Simulation summary

NiAgCu₆ (P2/m, No. 10) | DFT (PBEsol) | lowest zone-center optical phonon frequency (negative if imaginary) 62.08 cm^-1
Sr₃LaRuZnO₈ (Amm2, No. 38), +1.6% equibiaxial strain in (100) | hybrid DFT (HSE06) | max. atomic spin moment ms 2.117 μ_B
CoNi₅Al₂ (I4/mmm, No. 139) | DFT (PBEsol) | lowest zone-center optical phonon frequency (negative if imaginary) 130.4 cm^-1
La₂CdPtO₆ (R3̄, No. 148), uniaxial strain ∥ [11̄00]: +1.2% | DFT-LDA | calculated bandgap 1.72 eV
CaAgSb (Pnma, No. 62) | DFT (PBEsol) | R(589 nm) 48.28 % | RI at 589 nm 4.548 | Im(ñ) at 589 nm 2.095 | RI at 193 nm 1.284 | Im(ñ) at 193 nm 1.839
ordered MnAl₀.₅Ga₀.₅ (P4/mmm, No. 123) | HISS | total magnetic moment per atom 2.06 Bohr magnetons per atom
RbLiTiF6 (P312) | vdW-DF-C09 (remark: doubtful) | hole effective mass (harmonic mean over directions) 6.022 m₀
Cu₂HgSiO₄ (Pmn2₁, No. 31) | DFT (r2SCAN) | calculated density 7.260 g cm⁻³ | mean nearest-neighbour (NN) spacing 1.805 Å | lattice parameter a 6.488 Å | lattice constant b 5.174 Å | c 5.720 Å | mean bond length between the O site and its 4 nearest neighbours 2.059 Å
YNiCu (Pmma), -1% biaxial strain in the (100) plane | SevenNet-0 (machine-learned potential) (remark: doubtful: it relaxed to a cell whose proportions differ from the given one's by over 8%) | energy relative to the unstrained structure 0.582 meV/atom | mean in-plane stress (negative in compression) -0.563 GPa
Ta₃WSi₂C₆ (P3m1, No. 156) | r2SCAN+rVV10 | DOS within ~0.4 eV of EF 0.350 states/eV per atom
MnBi2O6 (P-31m), on the lattice of MgBi2O6 | DFT (r2SCAN) (remark: doubtful: the cell's symmetry or starting geometry may have kept it from a lower structure) | mean nearest-neighbour (NN) spacing 2.029 Å | mean bond length between the Mn site and its 6 nearest neighbours 1.967 Å
Zr₄Ru₂NiGa (R3̄m, No. 166) | DFT (r2SCAN) | lattice parameter a 4.630 Å | c 22.68 Å | calculated density 8.229 g cm⁻³ | mean nearest-neighbour (NN) spacing 2.774 Å | shortest Ga nearest-neighbour distance 2.868 Å | longest Ga bond length in the first coordination shell 3.258 Å
ordered Cd₂Ge₀.₅Si₀.₅O₄ (P2/m, No. 10), +2.4% equibiaxial strain in (010) | DFT (r2SCAN) (remark: doubtful: two programs disagree under PBEsol) | hole effective mass (harmonic mean over directions) 1.679 m₀
Ta3SBr7 (Cm), +3% uniaxial strain along [010], other dimensions held | HSE12 | calculated bandgap 1.87 eV
B19 TiAu martensite | PBEsol+SOC | DOS within ~0.2 eV of EF 0.912 states/eV per atom | maximum absolute site-resolved orbital moment m_orb 0.007 μ_B
Mn₄GaC₂As (P6̄m2, No. 187), under 1.5 GPa | MACE-MPA-0 (machine-learned potential) | V/N 10.8 Å^3/atom
Nb₃ZrBi₂P₂ (P3m1, No. 156) | DFT (r2SCAN) | calculated bandgap 0.00 eV
Hf₃Ru (Pm3̄n, No. 223), fixed Nb₃Ru cell | DFT (PBEsol) | R(589 nm) 62.19 % | RI at 589 nm 3.853 | Im(ñ) at 589 nm 4.149 | RI at 193 nm 1.843 | Im(ñ) at 193 nm 2.067
TaNbFe (Fmmm, No. 69) | DFT (r2SCAN) | DOS within ~0.2 eV of EF 0.956 states/eV per atom
delta′-Ti₂N, uniaxial strain ∥ [001]: +2.4% | PET-MAD-S 1.6 (machine-learned potential) | energy relative to the unstrained structure 5.475 meV/atom | uniaxial stress (+ tensile, − compressive) 5.903 GPa
TiW₃CN₃ (P3m1, No. 156) | MACE-MPA-0 (machine-learned potential) | bulk elastic modulus 364 GPa
TiPd2Ag4 (C2/m) | EAM (force field) (remark: doubtful: it relaxed to a cell whose proportions differ from the given one's by over 8%) | V/N 16.5 Å^3/atom
C6H8N8O8 (C2/m), at 6 GPa | rVV10 (remark: doubtful: the cell isn't fully relaxed) | V/N 8.1 Å^3/atom; vs measured: C6H8N8O8 (C2/m) at ambient pressure: volume = 9.69 Å³/atom (294 K, diffraction)
TaW₃Se₈ (P6̄m2, No. 187), uniaxial strain ∥ [112̄0]: +1% | HSE06+D3(BJ) | calculated bandgap 0.00 eV
PtNi₂Cu₂Al₅ (P4mm, No. 99) | DFT (r2SCAN) | calculated density 7.489 g cm⁻³ | mean nearest-neighbour (NN) spacing 2.524 Å | lattice parameter a 2.925 Å | c 14.88 Å | mean bond length between the Pt site and its 8 nearest neighbours 2.643 Å
BaSrRhH₅ (Imm2, No. 44), uniaxial strain ∥ [100]: +2.4% | MS2 | hole effective mass (harmonic mean over directions) 1.789 m₀ | energy relative to the unstrained structure 1.044 meV/atom | uniaxial stress (+ tensile, − compressive) 1.144 GPa
Hf₂TiPd₄P₄ (Pm, No. 6), uniaxial strain ∥ [001]: -1.5% | DFT (PBEsol) | energy relative to the unstrained structure 2.686 meV/atom | uniaxial stress (+ tensile, − compressive) -3.611 GPa
LiAgAlGaS₄ (I4̄, No. 82) | DFT (PBEsol) | formation energy from the elements -0.91 eV atom⁻¹
Co₅Al₄Ge (P4/mmm, No. 123), in the ferromagnetic phase | BEEF-vdW | DOS within ~0.4 eV of EF 0.498 states/eV per atom | spin polarization near the Fermi level 17.32 % | max. atomic spin moment ms 0.587 μ_B
C₁₀H₁₄N₄NiO₁₀ (P1̄, No. 2) | hybrid DFT (HSE06) (remark: doubtful) | hole effective mass (harmonic mean over directions) 3.705 m₀
ordered HgS₀.₂Se₀.₂Te₀.₆ (R3m, No. 160) | hybrid DFT (HSE06) | calculated bandgap 0.00 eV
hexagonal Ga₂S₃ | DFT (r2SCAN) | formation energy from the elements -0.82 eV atom⁻¹; vs measured: Ga2S3 (Cc): formation enthalpy = -516 kJ/mol, or -1.07 eV/atom (298 K, thermochemical tables)